Computed values

DFT-HSE06 run on tetragonal ordered InP₀.₅As₀.₅ (P-4m2, No. 115) finished: theoretical largest energy gap near the Fermi level = 0.938 eV, theoretical highest occupied to lowest unoccupied eigenvalue gap = 0.938 eV
DFT-PBE run on rhombohedral BiFeO3 (R3c) finished: theoretical largest energy gap near the Fermi level = 1.110 eV, theoretical highest occupied to lowest unoccupied eigenvalue gap = 1.110 eV
WC run on monoclinic ordered ZnS₀.₇₅Se₀.₂₅ (Pm, No. 6) finished: theoretical largest energy gap near the Fermi level = 1.896 eV, theoretical highest occupied to lowest unoccupied eigenvalue gap = 1.896 eV
PBEsol0 run on trigonal ordered Sn₀.₅Si₀.₅C (P3m1, No. 156), point defect Ge(Si) (site 1 of 3), site fraction 1/9 finished: theoretical largest energy gap near the Fermi level = 2.224 eV, theoretical highest occupied to lowest unoccupied eigenvalue gap = 2.224 eV
HSE06@PBE run on wurtzite AlN, point defect V(Al) (q = 0), 36-atom supercell finished: theoretical largest energy gap near the Fermi level = 3.190 eV, theoretical highest occupied to lowest unoccupied eigenvalue gap = 0.851 eV, net spin magnetization integrated over the cell = 3 μ_B, max. atomic spin moment m_s = 0.221 μ_B [observed: undoped AlN (hexagonal, P63mc): band gap 5.9 eV (293 K)]
r²SCANh+D4 run on Ba3CaF4Cl4 (I4mm), neutral Cl vacancy (13-fold site), 24-atom cell finished: theoretical largest energy gap near the Fermi level = 4.736 eV, theoretical highest occupied to lowest unoccupied eigenvalue gap = 1.290 eV, net spin magnetization integrated over the cell = 1 μ_B, max. atomic spin moment m_s = 0.019 μ_B
DFT-PBE run on monoclinic ordered Ga₀.₂₅Al₀.₇₅N (Pm, No. 6), point defect C(N) (site 1 of 4), site fraction 1/16 finished: theoretical largest energy gap near the Fermi level = 2.733 eV, theoretical highest occupied to lowest unoccupied eigenvalue gap = 0.245 eV [observed: Ga0.25Al0.75N (alloy, wurtzite, P63mc): band gap 5.25 eV (film, 300 K, deep-UV photoluminescence)]
DFT (LDA) run on β-CsCl, point defect Rb(Cs), site fraction 1/16 finished: theoretical largest energy gap near the Fermi level = 4.826 eV, theoretical highest occupied to lowest unoccupied eigenvalue gap = 4.826 eV [observed: undoped CsCl (Pm-3m): band gap 8.3 eV]
SCAN run on rhombohedral Pb₇S₆Se (R-3m, No. 166) finished: theoretical largest energy gap near the Fermi level = 0.637 eV, theoretical highest occupied to lowest unoccupied eigenvalue gap = 0.637 eV
DFT-PBEsol run on monoclinic ordered SrHf₀.₅Zr₀.₅O₃ (C2/m, No. 12), point defect Liᵢ (q = 0), 30-atom supercell finished: theoretical largest energy gap near the Fermi level = 3.905 eV, theoretical highest occupied to lowest unoccupied eigenvalue gap = 0.000 eV
HSE06+D3(BJ) run on sulvanite Cu3NbS4 (P-43m), Cl substituting for S, 12.5% Cl finished: theoretical largest energy gap near the Fermi level = 1.538 eV, theoretical highest occupied to lowest unoccupied eigenvalue gap = 0.000 eV
DFT-PBE run on rhombohedral ordered In₀.₄Ga₀.₆N (R3m, No. 160), point defect V(N) (q = 0) (site 1 of 5), 30-atom supercell finished: theoretical largest energy gap near the Fermi level = 0.768 eV, theoretical highest occupied to lowest unoccupied eigenvalue gap = 0.000 eV [observed: In0.4Ga0.6N (alloy, P63mc): band gap 2.05 eV (film, optical transmission)]
HSE06@PBE run on Ga4TeSe3 (P3m1) finished: theoretical largest energy gap near the Fermi level = 1.222 eV, theoretical highest occupied to lowest unoccupied eigenvalue gap = 1.222 eV
DFT-PBE run on rhombohedral ordered K₀.₅Na₀.₅I (R-3m, No. 166), point defect Te(I), site fraction 1/14 finished: theoretical largest energy gap near the Fermi level = 2.798 eV, theoretical highest occupied to lowest unoccupied eigenvalue gap = 0.247 eV
DFT (LDA) run on BiSbSeTe2, neutral Bi vacancy (next to 4 Se and 2 Te) in a sheet, 20-atom cell finished: theoretical largest energy gap near the Fermi level = 0.727 eV, theoretical highest occupied to lowest unoccupied eigenvalue gap = 0.000 eV
DFT-PBE run on trigonal GaBaLiF₆ (P312, No. 149), point defect V(F) (q = 0), 27-atom supercell finished: theoretical largest energy gap near the Fermi level = 3.694 eV, theoretical highest occupied to lowest unoccupied eigenvalue gap = 0.549 eV
DFT-HSE06 run on trigonal ordered Mg₀.₅Zn₀.₅Te (P3m1, No. 156), point defect As(Te) (site 5 of 6), doped with 5.56% arsenic finished: theoretical largest energy gap near the Fermi level = 2.189 eV, theoretical highest occupied to lowest unoccupied eigenvalue gap = 0.000 eV
PBE+D3(BJ) run on Ge3N4 (I-43d) finished: theoretical largest energy gap near the Fermi level = 1.974 eV, theoretical highest occupied to lowest unoccupied eigenvalue gap = 1.974 eV
r²SCAN+rVV10 run on H2CuSO5 (P-1) finished: theoretical largest energy gap near the Fermi level = 3.232 eV, theoretical highest occupied to lowest unoccupied eigenvalue gap = 1.422 eV
HSE06@PBE run on rutile ZnF2 (P42/mnm) finished: theoretical largest energy gap near the Fermi level = 6.092 eV, theoretical highest occupied to lowest unoccupied eigenvalue gap = 6.092 eV [observed: band gap 7.0 eV]
optB88-vdW run on orthorhombic ordered Ga₀.₇₅Al₀.₂₅As (I222, No. 23), point defect V(Al) (q = 0), +0.5% biaxial strain in the (100) plane, 32-atom supercell finished: theoretical largest energy gap near the Fermi level = 0.551 eV, theoretical highest occupied to lowest unoccupied eigenvalue gap = 0.000 eV [observed: Ga0.75Al0.25As (alloy, F-43m): band gap 1.81 eV (film, 300 K, direct, reflectivity)]
HSE06+D3(BJ)-ATM run on SrTiGeO5 (P21/c), neutral Sr vacancy, 32-atom cell finished: theoretical largest energy gap near the Fermi level = 2.457 eV, theoretical highest occupied to lowest unoccupied eigenvalue gap = 1.770 eV, max. atomic spin moment m_s = 0.676 μ_B
PBE+D3(BJ) run on monoclinic ordered MoSe₁.₂₅S₀.₇₅ (Cm, No. 8) finished: theoretical largest energy gap near the Fermi level = 0.731 eV, theoretical highest occupied to lowest unoccupied eigenvalue gap = 0.731 eV
DFT-PBE run on chalcopyrite SnMgAs₂, point defect Ga(Sn), site fraction 1/8 finished: theoretical largest energy gap near the Fermi level = 0.462 eV, theoretical highest occupied to lowest unoccupied eigenvalue gap = 0.000 eV